Simulation summary

- monoclinic ordered Sc$_{0.5}$Al$_{0.5}$N in C2/m: GGA-PBE density 4.105 g/cm³, mean nearest-neighbour (NN) spacing 2.107 Å, cell length a 10.12 Å, b-axis length 3.048 Å, cell length c 5.317 Å, ∠(a, c) of the conventional cell 99.47 deg
- CdHgSe2 in P3m1, -4.5% biaxial strain in the (11-20) plane: PET-MAD-S 1.6 (machine-learned potential) (remark: without LO-TO splitting) highest optical phonon frequency at Γ 192 cm-1
- InCaNH₂ in P6̄m2, at p = 1 GPa: rev-vdW-DF2 theoretical min. direct gap 0.619 eV
- tetragonal PtSr$_{2}$TeO$_{6}$ in I4/m, biaxial ε$_{∥}$ = +0.75%, (100) plane: GGA-PBE cell length c 8.433 Å, density 7.055 g/cm³, mean nearest-neighbour (NN) spacing 2.191 Å, minimum distance from Pt to its nearest neighbors 2.067 Å, longest Pt–X distance (X = first-shell neighbor) 2.105 Å, strain perpendicular to the (100) plane -0.812 %
- trigonal Sc$_{2}$BiLaO$_{6}$ in P3m1, pressure: 2.5 GPa: GGA-PBE cell length a 3.642 Å, cell length c 11.90 Å, density 6.481 g/cm³, mean nearest-neighbour (NN) spacing 2.202 Å
- monoclinic SnCdPbTe$_{3}$ in Cm: GGA-PBEsol theoretical band gap 0.0 eV
- ordered Bi$_{2}$S$_{1.5}$Te$_{1.5}$, 2D sheet, under an in-plane biaxial strain of +1.6%: GGA-PBEsol (remark: doubtful) orientationally averaged effective hole mass (harmonic average) 0.277 m0
- monoclinic Fe$_{9}$Sr$_{4}$O$_{17}$ in C2: r2SCAN meta-GGA largest atomic spin magnetic moment 4.070 μ_B
- orthorhombic ordered PbZr$_{0.5}$Ti$_{0.5}$O$_{3}$ in Pmm2, biaxial ε$_{∥}$ = +4.5%, (001) plane: SevenNet-0 (machine-learned potential) average of the two in-plane principal stresses (tension taken as positive) 2.954 GPa
- trigonal Re$_{2}$BiCsO$_{8}$ in P$\bar{3}$m1, biaxial ε$_{∥}$ = -1.5%, (0001) plane: r2SCAN meta-GGA cell length a 5.826 Å, cell length c 8.865 Å, density 5.368 g/cm³, mean nearest-neighbour (NN) spacing 1.940 Å, minimum distance from O to its nearest neighbors 1.745 Å, longest O–X distance (X = first-shell neighbor) 1.781 Å
- rhombohedral Nb$_{5}$TiN$_{6}$ in R32: PET-MAD-S 1.6 (machine-learned potential) mean atomic volume 10 Å³ per atom
- trigonal K$_{2}$BaS$_{2}$ in P$\bar{3}$m1, +1% axial strain in the [11$\bar{2}$0] direction: GW (G0W0 from PBE) theoretical band gap 4.2 eV
- Pb2SSe in Imma: PET-MAD-S 1.6 (machine-learned potential) mean atomic volume 28 Å³ per atom
- Ta in Im-3m: r2SCAN meta-GGA stiffness matrix element C44 74.28 GPa, ν (Hill average) 0.357, longitudinal sound speed in the polycrystalline material 4.160 km s⁻¹, S-wave velocity of the polycrystalline material 1.962 km s⁻¹, elastic-constant Debye temperature T$_{D}$ 250.4 K; vs measured: C44 = 82.6 GPa (single crystal), Poisson's ratio = 0.35 (annealed), longitudinal speed of sound = 4.1 km/s (polycrystal, 293 K), transverse speed of sound = 2036 m/s (293 K), Debye temperature = 246 K (compiled low-temperature limit)
- orthorhombic perovskite cadmium metastannate, +2.25% axial strain in the [010] direction: HSE06@PBE theoretical band gap 2.4 eV; vs measured: unstrained CdSnO3 (Pnma): optical gap = 3.0 eV (at an unstated temperature)
- cubic GaAgPtMg in F$\bar{4}$3m, pressure: 4 GPa: TPSS DOS within ~0.2 eV of E$_{F}$ 0.307 states/eV per atom, ⟨v$_{F}$⟩ 10.58 10⁵ m/s